DFT results

We ran DFT (PBEsol) on Sc4SeTe2 (space group R-3m, rhombohedral) (+1% (11-20) biaxial strain, out-of-plane dimension fixed) and found that its density of states within about 0.2 eV of the Fermi energy is 1.055 states/eV per atom, its strain energy per atom is 2.332 meV per atom and its half-trace of the in-plane stress tensor (compression negative) is 1.620 GPa.

When Zn7S5SeTe (space group R3m, rhombohedral) (uniaxially strained by +1% along [0001]) is calculated with hybrid DFT (HSE06), the mean lateral strain ε_lat is -0.212 %.

We ran HISS on MnAl2GeO6 (space group R3, rhombohedral) (remark: doubtful) and found that its hole conductivity effective mass (directional harmonic mean) is 2.706 m_0.

We ran DFT (r2SCAN) on SrCuSn (space group P63/mmc, hexagonal) and found that its density of states within about 0.2 eV of the Fermi energy is 0.805 states/eV per atom.

When YMnCuSb2 (space group I-4m2, tetragonal) is calculated with DFT (r2SCAN) (remark: not the ground state), the density of states within about 0.2 eV of the Fermi energy is 0.557 states/eV per atom, the spin polarization around the Fermi energy is -34.53 % and the maximum local spin moment is 3.995 μB.

When C8H5NiS5 (space group P21, monoclinic) (pressure: 1.5 GPa) is calculated with DFT (PBEsol), the total magnetic moment per atom is 0.05 μ_B/atom.

When anosovite-type Ta3N5 is calculated with DFT (PBEsol), the hole conductivity effective mass (directional harmonic mean) is 0.532 m_0.

We ran hybrid DFT (HSE06) on MgB2GeO6 (space group R-3, rhombohedral) (pressure: 8 GPa) and found that its a-axis lattice constant is 4.522 Å, its cell length c is 14.07 Å, its ρ is 4.288 g/cm3, its mean distance to the closest neighbouring atom is 1.488 Å, its smallest first-neighbour distance of oxygen is 1.368 Å and its first-shell O bond distance (max.) is 1.368 Å.

When Pb8SiC7 (space group P3m1, trigonal) (pressure: 2 GPa) is calculated with DFT (LDA), the density of states within about 0.4 eV of the Fermi energy is 0.327 states/eV per atom.

We ran DFT (r2SCAN) on Pb4Cu4TeSSe4 (space group P-1, triclinic) and found that its atomic volume is 23.8 Å^3/atom.

We ran DFT (r2SCAN) on Cu3Ag (space group P63/mmc, hexagonal) and found that its density of states within about 0.2 eV of the Fermi energy is 0.309 states/eV per atom.

When hexagonal Ga2S3 (space group P61, hexagonal) is calculated with PET-OMat-S (machine-learned potential), the formation energy per atom is -0.67 eV per atom. Measurements on Ga2S3 (Cc) find a formation enthalpy of -516 kJ/mol (298 K, thermochemical tables).

We ran vdW-DF-cx on TiPt2S2Se4 (space group P-3m1, trigonal) (+2% (0001) biaxial strain, out-of-plane dimension fixed) and found that its density of states within about 0.2 eV of the Fermi energy is 0.331 states/eV per atom, its strain energy per atom is 9.073 meV per atom and its half-trace of the in-plane stress tensor (compression negative) is 3.432 GPa.

When C4H5N3O5 (space group P-1, triclinic) is calculated with HLE16 (remark: doubtful), the CBM effective mass is 8.62 m_0.

We ran DFT (r2SCAN) on PbSnCdSe3 (space group I4mm, tetragonal) and found that its atomic volume is 27.0 Å^3/atom.

When Zr2InC MAX phase (space group P63/mmc) is calculated with MACE-MPA-0 (machine-learned potential), the GH is 71.75 GPa, the Young's modulus (Voigt–Reuss–Hill average) is 180.9 GPa, the stiffness matrix element C11 is 226.3 GPa, the stiffness matrix element C12 is 86.09 GPa, the stiffness matrix element C13 is 72.16 GPa and the stiffness matrix element C33 is 221.4 GPa.